DFT results

r2SCAN meta-GGA run on Au2CdSnTe4 (space group I-42m, #121) finished: crystallographic density Dx = 7.082 g cm⁻³, average nearest-neighbor distance = 2.759 Å, a = 6.453 Å, lattice parameter c = 12.79 Å, mean Sn-site bond distance (CN = 4) = 2.820 Å
r2SCAN meta-GGA run on NH4Br (space group Imm2, #44) finished: crystallographic density Dx = 2.028 g cm⁻³, average nearest-neighbor distance = 1.242 Å; vs experiment: NH4Br (solid, Pm-3m): density = 2.429 g/cm³ (298 K, cubic)
DFT (PBEsol) run on KNa2AuSe2 (space group Pnnm) finished: crystallographic density Dx = 4.628 g cm⁻³, average nearest-neighbor distance = 2.748 Å, a = 7.740 Å, lattice parameter b = 7.758 Å, lattice parameter c = 5.259 Å, mean Se-site bond distance (CN = 4) = 2.807 Å
r2SCAN meta-GGA run on HgAl2PbBr4 (space group C2/m, #12) finished: crystallographic density Dx = 4.798 g cm⁻³, average nearest-neighbor distance = 2.663 Å, a = 14.15 Å, lattice parameter b = 4.328 Å, lattice parameter c = 9.460 Å, angle between the a and c axes of the conventional cell = 110.9 °
HSE06 hybrid DFT run on BaCdSe2O6 (space group R-3, #148) finished: crystallographic density Dx = 5.053 g cm⁻³, average nearest-neighbor distance = 1.871 Å, a = 5.619 Å, lattice parameter c = 18.16 Å, mean Cd-site bond distance (CN = 6) = 2.336 Å
HSE06 hybrid DFT run on SrAl2Ga2S7 (space group P-1, #2) finished: crystallographic density Dx = 2.842 g cm⁻³, average nearest-neighbor distance = 2.300 Å, a = 6.828 Å, lattice parameter b = 9.898 Å, lattice parameter c = 9.899 Å, average bond length from Ga to its 4 closest atoms = 2.283 Å
HSE06 hybrid DFT run on Rb2ZnCl4 (space group I4/mmm) finished: crystallographic density Dx = 3.083 g cm⁻³, average nearest-neighbor distance = 2.709 Å, a = 5.049 Å, lattice parameter c = 15.98 Å, d_avg (Cl site to first-shell neighbours) = 2.488 Å
r2SCAN+rVV10 run on ZrTi2SSe5 (space group P3m1, #156) finished: crystallographic density Dx = 4.966 g cm⁻³, average nearest-neighbor distance = 2.571 Å, a = 3.612 Å, lattice parameter c = 18.16 Å, mean Ti-site bond distance (CN = 6) = 2.566 Å
r2SCAN meta-GGA run on RbCaSbI6 (space group P312, #149) finished: crystallographic density Dx = 3.824 g cm⁻³, average nearest-neighbor distance = 3.125 Å, a = 7.959 Å, lattice parameter c = 7.984 Å, mean Ca-site bond distance (CN = 6) = 3.134 Å
r2SCAN meta-GGA run on MgCu2SnTe3Se (space group Cm, #8) finished: crystallographic density Dx = 5.348 g cm⁻³, average nearest-neighbor distance = 2.535 Å, a = 8.658 Å, lattice parameter b = 8.665 Å, lattice parameter c = 7.427 Å, angle between the a and c axes of the conventional cell = 125.3 °
HSE06 hybrid DFT run on NaLiSO4 (space group I-4, #82) finished: crystallographic density Dx = 2.188 g cm⁻³, average nearest-neighbor distance = 1.669 Å, a = 5.078 Å, lattice parameter c = 7.415 Å, mean S-site bond distance (CN = 4) = 1.475 Å; vs experiment: NaLiSO4 (hexagonal, P31c): density = 2.54 g/cm³
r2SCAN meta-GGA run on KVBr6 (space group F-43m, #216) finished: crystallographic density Dx = 3.494 g cm⁻³, average nearest-neighbor distance = 2.586 Å, a = 10.27 Å, average Br nearest-neighbor distance = 2.437 Å
r2SCAN meta-GGA run on BiTaSe4 (space group I41/a, #88) finished: crystallographic density Dx = 7.033 g cm⁻³, average nearest-neighbor distance = 2.508 Å, a = 6.590 Å, lattice parameter c = 15.35 Å, d_avg (Se site to first-shell neighbours) = 2.410 Å
r2SCAN meta-GGA run on CsZn4P2As (space group P4/mmm, #123) finished: crystallographic density Dx = 4.989 g cm⁻³, average nearest-neighbor distance = 2.598 Å, a = 4.096 Å, lattice parameter c = 10.54 Å, mean Zn-site bond distance (CN = 4) = 2.518 Å
r2SCAN meta-GGA run on CdTl2Cl2 (space group I4/mmm, #139) finished: crystallographic density Dx = 5.413 g cm⁻³, average nearest-neighbor distance = 3.226 Å, a = 5.212 Å, lattice parameter c = 13.38 Å, mean Cd-site bond distance (CN = 16) = 4.183 Å
HSE06 hybrid DFT run on cubic perovskite RbTaO3 finished: crystallographic density Dx = 7.992 g cm⁻³, average nearest-neighbor distance = 2.181 Å, a = 4.028 Å, mean Rb-site bond distance (CN = 12) = 2.848 Å; vs experiment: a = 4.041 Å (300 K, synchrotron powder XRD)